According to SCAN, YAlF₆ [Fm3̄m] has a theoretical smallest direct gap of 8.092 eV.
According to MACE-MPA-0+D3(BJ) (machine-learned potential), Hf3Te2SH3Br3 [Cm] has a bulk modulus of 42 GPa.
According to r2SCAN+rVV10, Sn₂PtS₃Se₃ [Cm] (-1% biaxial strain parallel to (001)) has a lowest optical phonon at the zone centre (negative if imaginary) of 53.90 cm⁻¹.
At the PET-MAD-S 1.6 (machine-learned potential) level, HfSc₂Cu₃Al₆ [C2/m] shows a transverse speed of sound in a polycrystal of 3.495 km/s and an elastic Debye temperature of 457.7 K.
At the GGA-PBEsol level, AgPdO₂ [Pmmm] shows an electron-phonon coupling constant λ of 0.320 and an electrons' mean free path at 300 K of 5.855 nm.
At the TASK level, CsCaSb [P4/nmm] shows a hole mass (harmonic mean over directions) of 3.015 m_e.
At the SevenNet-0 (machine-learned potential) level, La₂YCuO₆ [P2/m] shows an energy of formation of -2.74 eV per atom.
According to GAM, Hf₃VC₄ [Pm3̄m] has a density of states within about 0.2 eV of the Fermi level of 0.347 states/eV per atom, a shear modulus (Hill average) of 170.3 GPa, a Young's modulus (Hill average) of 411.2 GPa, an elastic constant C11 of 493.2 GPa, an elastic constant C12 of 104.8 GPa and an elastic constant C44 of 156.0 GPa.
According to GGA-PBEsol, In₃Al₂N₄Sb [Imm2] has a lowest optical phonon at the zone centre (negative if imaginary) of 34.95 cm⁻¹.
At the HSE06 hybrid DFT level, LuInW₂O₈ [P3̄m1] shows a density of 5.499 g/cm³, a mean distance to the nearest neighbour of 1.912 Å, a lattice constant a of 5.987 Å, a lattice constant c of 7.640 Å and a mean distance from the Lu site to its 6 nearest neighbours of 2.210 Å.
At the GGA-PBEsol level, Cd₂MgSe₃ [Imm2] shows a theoretical band gap of 1.11 eV.
According to GGA-PBEsol, Cs₂SiCl₆ [Fm3̄m] has a Poisson's ratio (Hill average) of 0.277, a longitudinal speed of sound in a polycrystal of 2.489 km/s, a transverse speed of sound in a polycrystal of 1.383 km/s and an elastic Debye temperature of 149.2 K.
According to GGA-PBEsol, WVGeSi₃ [Amm2] has a bulk modulus of 199 GPa.
According to TASK, BaFeSeO₆ [P312] has a mean electron mass of 1.47 electron masses.
At the r2SCAN meta-GGA level, β-HfMo2O8 [C2/c] (+1% biaxial strain in the (001) plane) (remark: without LO-TO splitting) shows a top optical phonon of 1026 cm⁻¹.
According to r2SCAN meta-GGA, cadmium silicon diphosphide chalcopyrite (under 0.5 GPa) has a change in volume of -0.575 %.
At the PET-MAD-S 1.6 (machine-learned potential) level, Ag₃PS₄ (silver tetrathiophosphate) [P4̄3m] shows a lowest optical phonon at the zone centre (negative if imaginary) of 32.27 cm⁻¹.
At the evGW0@r2SCAN level, Cs₄Sr₄AsPBi₂ [I4mm] shows a theoretical band gap of 1.90 eV.
According to r2SCAN+rVV10, HgCN₂ (mercuric cyanamide) [P2₁/c] (-3% biaxial strain parallel to (010)) has a longest distance from C to its first shell of neighbours of 1.273 Å and a strain normal to the (010) plane of 2.467 %.
According to PET-OMAD-S+D3(BJ) (machine-learned potential), Ag₂GaBSe₄ [I4̄] has an energy of formation of -0.19 eV per atom.
At the r2SCAN meta-GGA level, CsRb₂YI₆ [R3] shows a lowest optical phonon at the zone centre (negative if imaginary) of 24.22 cm⁻¹, a mean electronic relative permittivity of 2.834, a long-wavelength refractive index (mean over directions) of 1.683 and a birefringence (extraordinary less ordinary index) of -0.002.
At the PET-MAD-S 1.6+D3(BJ) (machine-learned potential) level, Ga₄AlP₅ [R3m] shows a lowest optical phonon at the zone centre (negative if imaginary) of 56.42 cm⁻¹, a mean lattice thermal conductivity at 300 K of 56.20 W/(m K), a lattice thermal conductivity across the c axis at 300 K of 64.20 W/(m K) and a mean lattice thermal conductivity at 300 K with a single isotope of each element of 58.77 W/(m K).
At the RPA@r2SCAN level, TiAl [P21/m] shows an energy of formation of -0.37 eV per atom. Measurements on TiAl (L10 (γ), P4/mmm) find a formation enthalpy of -75.3 kJ/mol (298 K).
At the rev-vdW-DF2 level, Ge₃SSeTe₄ [P3m1] shows a density of states within about 0.2 eV of the Fermi level of 0.661 states/eV per atom.
At the GGA-PBEsol level, B2PSb [R3m] (+3% biaxial strain in the (0001) plane) (remark: without LO-TO splitting) shows a top optical phonon of 745 cm⁻¹.
At the GGA-PBEsol level, CaC2-type barium dioxide (-0.75% [110] uniaxial strain) shows a volume of 16.0 Å³ per atom. When unstrained BaO2 (I4/mmm) is measured, the volume is 16.33 Å³/atom (diffraction).
At the r2SCAN meta-GGA level, Ba₄AsBiO [I4mm] shows an energy of formation of -1.75 eV per atom.
At the HSEsol+SOC level, Mg₂GeZn₂O₅ [R3m] (lattice parameters set to Mg₂CdZn₂O₅ values) shows a theoretical band gap of 1.26 eV.
At the PET-OMAD-S (machine-learned potential) level, Mg2V2Zr [I4/mmm] (remark: not the ground state) shows a volume of 17.7 Å³ per atom.
At the r2SCAN meta-GGA level, Mg₂RhAl₂In [C2/m] shows a density of 4.909 g/cm³, a mean distance to the nearest neighbour of 2.750 Å, a lattice constant a of 8.965 Å, a lattice constant b of 5.274 Å, a lattice constant c of 5.391 Å and a β of the conventional cell of 121.8 °.
According to PET-OMat-S (machine-learned potential), BaSrZnAg [F-43m] has an energy of formation of -0.21 eV per atom.
At the DFT-LDA level, Bi₂Sb₂S₂TeSe₃ [Cm] shows a volume of 26.7 Å³ per atom.